First-principles data

RPBE predicts that alpha-As2Te3 (C2/m) (remark: it relaxed far from the starting structure) has a lattice constant a of 19.837 Å, a lattice constant b of 4.086 Å, a lattice constant c of 10.540 Å and a cell angle β of 94.83 degrees. In experiments on it, a = 14.4 Å (300 K, on the paper's own axes).

r2SCAN+rVV10 with independent particles and HSE06's gap, where absorption reaches 1 per μm gives Tl3AsSe3 (R3m) (on the r2SCAN+rVV10 structure) a computed optical gap of 1.30 eV. Experiment gives it a band gap of 1.3 eV.

SCAN predicts that CsCl-type TmAu has an energy of formation of -1.13 eV per atom.

RPBE gives BaY2CuO5 (Pnma) a static permittivity of 25.5. When it is measured, the static permittivity is 8.29 (ceramic, at 1 MHz and 10 MHz, sintered density 5.04 g/cm3).

revTPSS predicts that karrooite (magnesium dititanate) (Cmcm, no. 63) has a bulk modulus of 168 GPa. Measurements on MgTi2O5 (Cmcm) find a bulk modulus of 165 GPa (karrooite (pseudobrookite type), ordered cations, K' fixed at 4, high-pressure X-ray diffraction).

HSE06 with spin-orbit coupling gives olivine-type cadmium orthogermanate (Pnma, no. 62) (single point on the r2SCAN geometry) a computed band gap of 2.81 eV. Measurements on it find an optical gap of 3.15 eV (taken as an indirect transition, at an unstated temperature, from photoelectrolysis spectra).

LAK predicts that NaCl-type sodium iodide has an energy of formation of -1.43 eV per atom. In the lab, it shows a formation enthalpy of -287.9 kJ/mol (298 K, thermochemical table).

BLYP predicts that ZrS3 (P21/m) (remark: it relaxed far from the starting structure) has a lattice constant a of 5.323 Å, a lattice constant b of 3.719 Å, a lattice constant c of 14.337 Å and a cell angle β of 92.32 degrees. Experiment gives it a = 5.111, b = 3.618, c = 8.973 Å (powder XRD at room temperature, on the paper's own axes).